First-principles data

| crystal | symmetry | case | functional | remark | result | lab value |
|---|---|---|---|---|---|---|
| tungsten vanadium oxide WVO₄ | Pmma | +1% strain along [100], no Poisson relaxation | PBE | - | magnetic moment 0.22 μB/atom | - |
| VHfSSe₃ | P3m1 | opposite spins on successive (101̄0) layers | r²SCAN | - | D(E) averaged from about 0.4 eV below to about 0.4 eV above E_F 0.367 states/eV per atom; largest single-site spin moment (m_max) 1.257 μB | - |
| calcium iron zirconium oxide CaFe₂ZrO₆ | R3 | - | CHGNet 0.3.0 (machine-learned potential) | doubtful: it relaxed to a cell whose proportions differ from the given one's by over 8% | V/N 12.1 Å³ per atom | - |
| barium titanium telluride BaTiTe₃ | Pm | - | PBE | - | average first-shell bond length around the Te site 2.703 Å | - |
| HfTiN2 | P4/mmm | - | SevenNet-0 (machine-learned potential) | - | minimum optical phonon frequency ω_min at the Γ point (imaginary modes negative) 113.0 cm-1 | - |
| Co2PAs | Pmc21 | -3.6% biaxial strain in the (001) plane | PBEsol | doubtful | E(ε) − E(0) 31.62 meV per atom | - |
| SrAl2Ag | P4/mmm | - | PET-OMat-S (machine-learned potential) | - | minimum optical phonon frequency ω_min at the Γ point (imaginary modes negative) 82.27 cm-1 | - |
| Nb-Sn compound Nb₃Sn | Pm3̄m | (111) plane strained biaxially by -1% | PBEsol | - | theoretical E_g 0.00 eV | unstrained Nb3Sn (phase not stated): band gap = 0 eV (a metal, no gap) |
| cadmium mercury telluride CdHgTe₂ | P4/mmm | +1.5% strain along [001], no Poisson relaxation | PBE | - | D(E) averaged from about 0.2 eV below to about 0.2 eV above E_F 0.468 states/eV per atom | - |
| Lu-In compound LuIn₃ | Pm3̄m | (001) plane strained biaxially by -1.2% | LDA | doubtful | Fermi-surface average of v_F 7.203 10⁵ m/s | - |
| Ir-Ga compound Ir₃Ga | Pm3̄m | - | MS2 | - | D(E) averaged from about 0.2 eV below to about 0.2 eV above E_F 1.122 states/eV per atom; Fermi-surface average of v_F 3.031 10⁵ m/s | - |
| Mo₂Se₃Te | P3m1 | (0001) plane strained biaxially by +1.5% | GW (G0W0@PBE) | doubtful | theoretical E_g 0.79 eV | Mo2Se3Te (alloy, P63/mmc): optical gap = 1.42 eV (1 layer, photoluminescence peak) |
| yttrium gallium indium nitride Y₂GaInN₄ | R3m | - | LAK | - | conduction-band effective mass 0.40 m0 | - |
| Nb₂CIn MAX phase | - | - | PET-OMat-S (machine-learned potential) | without LO-TO splitting | top zone-centre optical mode 623 cm-1 | - |
| LiCuInS3 | Imm2 | at 1.5 GPa | PBEsol | - | V/N 18.1 Å³ per atom | - |
| MoP | P-6m2 | at 2.5 GPa | PBEsol | - | V/N 14.0 Å³ per atom | MoP (P-6m2) at ambient pressure: volume = 14.35 Å³/atom (diffraction) |